Calculated properties

Cs<sub>2</sub>AsTe<sub>3</sub> (P2<sub>1</sub>/c) was studied in DD-RSH-CAM, where its calculated maximum bandgap in the neighbourhood of the Fermi energy equals 1.705 eV and its calculated HOMO-LUMO gap equals 1.705 eV.
CdSb<sub>2</sub>Se<sub>4</sub> (C2/m) was studied in rev-vdW-DF2, where its calculated maximum bandgap in the neighbourhood of the Fermi energy equals 0.402 eV and its calculated HOMO-LUMO gap equals 0.402 eV.
Within r²SCAN+SOC, scheelite-type CaWO<sub>4</sub> is found to have a calculated maximum bandgap in the neighbourhood of the Fermi energy of 4.572 eV and a calculated HOMO-LUMO gap of 4.572 eV.
BaAg<sub>2</sub>SiSTe<sub>3</sub> (Cm) was studied in mBJ, where its calculated maximum bandgap in the neighbourhood of the Fermi energy equals 1.197 eV and its calculated HOMO-LUMO gap equals 1.197 eV.
A sheet of Pt3TeS2Se3 was studied in GFN1-xTB (tight binding), where its calculated maximum bandgap in the neighbourhood of the Fermi energy equals 1.022 eV and its calculated HOMO-LUMO gap equals 1.022 eV.
Within hybrid DFT (HSE06), the Br<sub>O</sub> defect (next to 1 Fe) in K<sub>2</sub>NaFeO<sub>3</sub> (Cmme) (1 in every 12 substituted) is found to have a calculated maximum bandgap in the neighbourhood of the Fermi energy of 2.533 eV, a calculated HOMO-LUMO gap of 2.533 eV, a net spin magnetic moment per cell of 1 μ_B and a largest atomic spin magnetic moment of 3.882 μ_B.
Within DD-r²SCANH, a neutral Ti vacancy in MgHfTi2O7 (C2) (33-atom cell) is found to have a calculated maximum bandgap in the neighbourhood of the Fermi energy of 3.765 eV, a calculated HOMO-LUMO gap of 3.765 eV, a net spin magnetic moment per cell of 4 μ_B and a largest atomic spin magnetic moment of 0.900 μ_B.
InGa<sub>6</sub>As<sub>7</sub> (I-4m2) was studied in hybrid DFT (HSE06), where its calculated maximum bandgap in the neighbourhood of the Fermi energy equals 1.113 eV and its calculated HOMO-LUMO gap equals 1.113 eV.
Within hybrid DFT (HSE06), P substituting for O (5-fold site) in MgV2O6 (C2/m) (1 in 36) (remark: doubtful) is found to have a calculated maximum bandgap in the neighbourhood of the Fermi energy of 1.984 eV.
SrSnO3 (P21/m) was studied in DFT (LDA), where its calculated maximum bandgap in the neighbourhood of the Fermi energy equals 2.181 eV and its calculated HOMO-LUMO gap equals 2.181 eV. Experiment gives SrSnO3 (perovskite, Pnma) an optical gap of 4.06 eV.
CaGe2O5 (P-1) was studied in rev-vdW-DF2, where its calculated maximum bandgap in the neighbourhood of the Fermi energy equals 2.812 eV and its calculated HOMO-LUMO gap equals 2.812 eV.
Within hybrid DFT (HSE06), the Ga<sub>Si</sub> defect in wurtz-stannite Ag<sub>2</sub>CdSiS<sub>4</sub> (1 in every 4 substituted) is found to have a calculated maximum bandgap in the neighbourhood of the Fermi energy of 2.129 eV and a calculated HOMO-LUMO gap of 0.000 eV. Experiment gives undoped Ag2CdSiS4 (Pmn21) a band gap of 2.56 eV (powder, diffuse reflectance).
Within hybrid DFT (HSE06), the neutral Hf<sub>i</sub> defect in La<sub>4</sub>HfZrO<sub>10</sub> (Amm2) (48 atoms/cell) is found to have a calculated maximum bandgap in the neighbourhood of the Fermi energy of 3.804 eV and a calculated HOMO-LUMO gap of 1.036 eV.
The Te<sub>Br</sub> defect (4-fold site) in Na<sub>2</sub>FeBr<sub>4</sub> (Cmmm) (1 in every 16 substituted) was studied in r²SCAN+rVV10 (remark: doubtful: this method may have relaxed the cell to another structure than the given one), where its calculated maximum bandgap in the neighbourhood of the Fermi energy equals 0.605 eV and its calculated HOMO-LUMO gap equals 0.339 eV.
Cd substituting for Cu in CuSiO3 (Pmma) (1 in 8) was studied in hybrid DFT (HSE06) (remark: not the ground state), where its calculated maximum bandgap in the neighbourhood of the Fermi energy equals 3.888 eV, its calculated HOMO-LUMO gap equals 3.888 eV, its net spin magnetic moment per cell equals 7 μ_B and its largest atomic spin magnetic moment equals 0.781 μ_B. Experiment gives undoped CuSiO3 (dehydrated dioptase, R-3) a band gap of 3.52 eV (powder, 300 K, UV-VIS reflectance).
The neutral Te<sub>Cd</sub> defect (site 3 of 5) in Cd<sub>5</sub>STe<sub>4</sub> (Cm) (30 atoms/cell) was studied in HISS, where its calculated maximum bandgap in the neighbourhood of the Fermi energy equals 1.637 eV and its calculated HOMO-LUMO gap equals 1.637 eV.